First-principles data

When B34O9S28 in P3 is calculated with r²SCAN+rVV10, the shear modulus of elasticity is 37 GPa and the Young's modulus E is 92 GPa.
When Ti$_{2}$VN$_{4}$ in Fd$\bar{3}$m is calculated with DFT (r2SCAN), the shear modulus of elasticity is 122 GPa and the Young's modulus E is 316 GPa.
We ran DFT-PBEsol on La$_{3}$Re$_{3}$O$_{11}$ in Pn$\bar{3}$ and found that its shear modulus of elasticity is 88 GPa and its Young's modulus E is 228 GPa.
When Zr$_{7}$CN$_{8}$ in C2/m is calculated with DFT (r2SCAN), the shear modulus of elasticity is 119 GPa and the Young's modulus E is 299 GPa.
We ran r²SCAN+U on CuBe$_{4}$O$_{5}$ in Imma and found that its shear modulus of elasticity is 117 GPa and its Young's modulus E is 297 GPa.
We ran DFT (r2SCAN) on Fe$_{4}$Rh$_{3}$Pd in Im$\bar{3}$m and found that its shear modulus of elasticity is 51.9 GPa and its Young's modulus E is 143 GPa.
When Cr$_{2}$FeP$_{3}$ in Pnma is calculated with DFT (r2SCAN), the shear modulus of elasticity is 108 GPa and the Young's modulus E is 238 GPa.
We ran DFT (r2SCAN) on BaCrS$_{2}$ in P4/nmm and found that its shear modulus of elasticity is 27 GPa and its Young's modulus E is 69 GPa.
We ran r²SCAN+rVV10 on AgHg$_{2}$InSe$_{4}$ in I$\bar{4}$2m and found that its shear modulus of elasticity is 12 GPa and its Young's modulus E is 33 GPa.
When Mn$_{7}$Se$_{8}$ in C2/m is calculated with DFT (r2SCAN), the shear modulus of elasticity is 20 GPa and the Young's modulus E is 53 GPa.
When Zn2Co3AlS8 in P-43m is calculated with DFT (r2SCAN), the shear modulus of elasticity is 60 GPa and the Young's modulus E is 153 GPa.
We ran DFT (r2SCAN) on MnFeSc$_{2}$O$_{6}$ in P31m and found that its shear modulus of elasticity is 79 GPa and its Young's modulus E is 209 GPa.
We ran r²SCAN+rVV10 on HfTa$_{2}$Se$_{4}$ in Pnnm and found that its shear modulus of elasticity is 74 GPa and its Young's modulus E is 184 GPa.
We ran DFT (r2SCAN) on Cs(N2O3)(NO3) in P1 and found that its shear modulus of elasticity is 4 GPa and its Young's modulus E is 11 GPa.
We ran DFT (r2SCAN) on yttrium scandate (YScO$_{3}$) in Ibca and found that its shear modulus of elasticity is 74 GPa and its Young's modulus E is 192 GPa.
When Co3O2(BO3) in Pbam is calculated with r²SCAN+U, the shear modulus of elasticity is 77 GPa and the Young's modulus E is 204 GPa.
We ran r²SCAN+U on MnFeF$_{5}$ in P$\bar{1}$ and found that its shear modulus of elasticity is 31 GPa and its Young's modulus E is 80 GPa.
When Li$_{2}$B$_{3}$O$_{2}$N$_{2}$F in Cmc2$_{1}$ is calculated with DFT (r2SCAN), the shear modulus of elasticity is 151 GPa and the Young's modulus E is 360 GPa.
We ran DFT (r2SCAN) on CaHg$_{2}$F$_{6}$ in P$\bar{3}$1m and found that its shear modulus of elasticity is 15 GPa and its Young's modulus E is 41 GPa.
When ZnBe$_{3}$Mo$_{4}$N$_{8}$ in Cm is calculated with DFT-PBEsol, the shear modulus of elasticity is 150 GPa and the Young's modulus E is 382 GPa.
We ran DFT (r2SCAN) on Ti$_{4}$Mn$_{2}$O in Fd$\bar{3}$m and found that its shear modulus of elasticity is 84 GPa and its Young's modulus E is 205 GPa.
When CsCuCoF$_{6}$ in C2/c is calculated with r²SCAN+U, the shear modulus of elasticity is 26 GPa and the Young's modulus E is 68 GPa.
We ran r²SCAN+rVV10 on magnesium telluride (MgTe) in P6$_{3}$/mmc and found that its shear modulus of elasticity is 30 GPa and its Young's modulus E is 75 GPa.
When Nb$_{12}$Mn$_{3}$Sn in Fm$\bar{3}$ is calculated with DFT (r2SCAN), the shear modulus of elasticity is 87 GPa and the Young's modulus E is 221 GPa.
When alpha-titanium silicon carbide is calculated with DFT (r2SCAN), the shear modulus of elasticity is 149 GPa and the Young's modulus E is 356 GPa. Measurements on Ti3SiC2 (P63/mmc) find a shear modulus of 133.6 GPa (298 K, ultrasonic sound velocity) and a Young's modulus of 340 GPa (298 K).
When MoCrC$_{2}$ in Pmm2 is calculated with DFT-PBEsol, the shear modulus of elasticity is 250 GPa and the Young's modulus E is 611 GPa.
When Cr$_{4}$CH$_{2}$ in Pbam (no spin) is calculated with DFT (r2SCAN), the shear modulus of elasticity is 178 GPa and the Young's modulus E is 441 GPa.
When SrTcO3 in Pnma is calculated with DFT (r2SCAN), the shear modulus of elasticity is 80 GPa and the Young's modulus E is 210 GPa.
When Hf$_{2}$Co$_{3}$As in P6$_{3}$/mmc is calculated with DFT (r2SCAN), the shear modulus of elasticity is 104 GPa and the Young's modulus E is 267 GPa.
We ran DFT (r2SCAN) on Th$_{2}$HfNbSb$_{2}$ in Immm and found that its shear modulus of elasticity is 43 GPa and its Young's modulus E is 113 GPa.
We ran DFT (r2SCAN) on Cd$_{3}$IrO$_{6}$ in Ia$\bar{3}$ and found that its shear modulus of elasticity is 45 GPa and its Young's modulus E is 121 GPa.
We ran DFT (r2SCAN) on Cr6Ga2GeCN2 in Cmcm and found that its shear modulus of elasticity is 98 GPa and its Young's modulus E is 240 GPa.